{"formula": "RbAuI₃", "sg": "C2/m, monoclinic", "xc": "PBEsol", "volume [Å³ per atom]": 39, "experiment": "volume = 40.85 Å³/atom (295 K, diffraction)"}
{"formula": "Sn₅Ge₇", "sg": "C2, monoclinic", "xc": "r²SCAN", "lattice constant a [Å]": 8.897, "lattice constant b [Å]": 8.965, "lattice constant c [Å]": 7.540}
{"formula": "In₂Al₂S₅O(100) slab", "sg": "C2, monoclinic", "case": "18.1 Å thick", "xc": "r²SCAN", "electron affinity [eV]": 4.6}
{"formula": "Mn₉Cu₃C₂N", "sg": "P-3m1, trigonal", "xc": "AM05", "computed band gap [eV]": 0.0}
{"formula": "Zn2SeTe", "sg": "P3m1", "xc": "PBEsol", "formation energy [eV per atom]": -0.5}
{"formula": "ZnO(100) slab", "sg": "P4₂/mnm, tetragonal", "case": "8.3 Å thick", "xc": "PBEsol+D3(BJ)", "surface energy [J/m²]": 1.2}
{"formula": "N-phase NaNbO₃(11-20) slab", "case": "11.0 Å thick", "xc": "HSE06@PBE", "electron affinity [eV]": 3.3}
{"formula": "AuAg₃(11-20) slab", "sg": "R-3m, rhombohedral", "case": "8.6 Å thick", "xc": "BLYP", "remark": "doubtful", "density of states within about 0.2 eV of the Fermi level [states/eV per atom]": 0.292}
{"formula": "CdZnPbO₄", "sg": "Pmma, orthorhombic", "xc": "MACE-MPA-0+D3(BJ) (machine-learned potential)", "formation energy [eV per atom]": -1.3}
{"formula": "sillimanite (Al2SiO5)", "sg": "Pnma", "case": "F substituting for O (next to 1 Si), 1 in 20", "xc": "LDA", "remark": "doubtful: it includes the strain energy of another functional's geometry", "substitution energy [eV]": 4.0}
{"formula": "Hf₄ZrC₄N", "sg": "Imm2, orthorhombic", "xc": "r²SCAN", "density of states within about 0.4 eV of the Fermi level [states/eV per atom]": 0.136, "energy of mixing from Hf4ZrN5 and Hf4ZrC5 in the Immm structure [meV/atom]": -53.27}
{"formula": "bcc Fe(111) slab", "sg": "Im-3m, cubic", "case": "8.2 Å thick", "xc": "PBEsol", "net magnetic moment [μB per atom]": 2.5}
{"formula": "chalcopyrite CuInSe₂", "case": "phosphorus-for-selenium substitution, 1 of 16 replaced", "xc": "PBEsol", "lattice constant a [Å]": 5.731, "lattice constant c [Å]": 11.64, "mean distance from the doped site to its 4 nearest neighbours [Å]": 2.357, "change in volume per atom [%]": -1.071}
{"formula": "ordered Si₀.₅Ge₂.₅N₄", "sg": "Pm, monoclinic", "case": "neutral vacancy on the germanium sublattice (site 2 of 5), 28-atom host supercell", "xc": "PBEsol", "remark": "doubtful: the moment doesn't fit the electron count, so bands are partly filled on this k-mesh", "net spin moment of the cell [μB]": 3.676, "largest spin moment on one atom [μB]": 0.707}
{"formula": "ordered ZnS₀.₆Se₀.₄(100) slab", "sg": "C2, monoclinic", "case": "13.0 Å thick", "xc": "PBEsol", "electron affinity [eV]": 4.3}
{"formula": "ordered Ga₀.₅Al₀.₅As", "sg": "P3m1, trigonal", "case": "neutral aluminum interstitial, biaxial ε_∥ = -0.8% on (0001), 36 atoms/cell", "xc": "PBEsol", "largest shift of a host atom [Å]": 2.521}
{"formula": "Hg₆S₅I", "sg": "P1, triclinic", "case": "dopants far apart", "xc": "PBE", "shortest distance between the two I atoms [Å]": 4.705}
{"formula": "Pb3O4", "sg": "P42/mbc", "case": "neutral O vacancy (site 1 of 2), 28-atom cell", "xc": "PBEsol", "computed widest gap near the Fermi level [eV]": 1.212, "computed gap between filled and empty levels [eV]": 1.212, "experiment": "Pb3O4 (P42/mbc): band gap = 2.1 eV (n-type)"}
{"formula": "WAl₄(110) slab", "sg": "I4/m, tetragonal", "case": "13.9 Å thick", "xc": "PBE", "surface energy [J/m²]": 1.6}
{"formula": "PbRe₂O₆", "sg": "R-3m, rhombohedral", "case": "indium-for-rhenium substitution, 1 of 6 replaced", "xc": "PBE", "lattice constant a [Å]": 10.61, "lattice constant c [Å]": 11.37, "mean distance from the doped site to its 6 nearest neighbours [Å]": 2.150, "change in volume per atom [%]": 1.598}
{"formula": "Ni₆CuIn₅", "sg": "Pmm2, orthorhombic", "xc": "PBE", "density of states within about 0.4 eV of the Fermi level [states/eV per atom]": 0.521}
{"formula": "YSc₂InN₄", "sg": "I4/mmm, tetragonal", "case": "carbon-for-nitrogen substitution (next to 1 In, 4 Sc and 1 Y), 1 of 16 replaced", "xc": "SevenNet-0 (machine-learned potential)", "substitution energy [eV]": 2.6}
{"formula": "Nb2CN", "sg": "P4/mmm", "case": "(110) surface, 8.8 Å film", "xc": "PBE", "work function [eV]": 3.4}
{"formula": "MoGeSi", "sg": "I4mm, tetragonal", "xc": "MACE-MPA-0 (machine-learned potential)", "shear modulus (Hill average) [GPa]": 143.7, "Young's modulus (Hill average) [GPa]": 344.1, "elastic constant C11 [GPa]": 381.8, "elastic constant C12 [GPa]": 116.4, "elastic constant C13 [GPa]": 84.61, "elastic constant C33 [GPa]": 372.0}